Computed values

r²SCAN+rVV10 run on Ga₂GeTe₄ (R3̄m) finished: net moment = 0.00 μB per atom
r²SCAN+rVV10 run on aluminum tin sulfide (Al₂SnS₄) (Fddd) finished: energy of formation = -1.03 eV per atom
r2SCAN meta-GGA run on K₁₁Pt₄(HSO₃)₄(SO₃)₄Br₂Cl₇ (P1) finished: density = 3.28 g/cm³, energy above competing phases = 78 meV/atom, cohesive energy = 3.92 eV/atom
HSE06 hybrid DFT run on Na₅Nd₄Cu(BO₃)₆ (Cm) (remark: 4f levels left out) finished: calculated band gap = 4.50 eV
r2SCAN meta-GGA run on yttrium hafnium nitride (Y₂Hf₃N₆) (C2/m) finished: energy of formation = -1.89 eV per atom
r²SCAN+U+rVV10 run on Ni(NO₃)₂ (R3̄) finished: density = 3.25 g/cm³, energy above competing phases = 9 meV/atom
r²SCAN+rVV10 run on potassium bromide (K₂Br) (P6₃/mmc) finished: energy of formation = -1.25 eV per atom
DD-RSH-CAM with spin-orbit coupling run on Bi2OF4 (C2/c) finished: calculated band gap = 6.43 eV
r²SCAN+rVV10 run on scandium tin nitride (Sc₉Sn₂N₈) (R3̄m), non-spin-polarized finished: energy of formation = -1.92 eV per atom
r2SCAN meta-GGA run on Ag₂HfTeO₆ (P3̄1c) finished: energy of formation = -1.58 eV per atom
a hybrid's calculation of manganese's light (HSE06 ΔSCF on r²SCAN+U's structure, scaled to measurement) run on strontium magnesium tin oxide (SrMgSn₂O₆) (P4₂/nmc), ion: Mn2+ finished: energy of Mn²⁺'s emission = 2.39 eV
r2SCAN meta-GGA run on nickel cadmium silicide (Ni₂Cd₃Si) (Fd3̄m) finished: bulk modulus = 124 GPa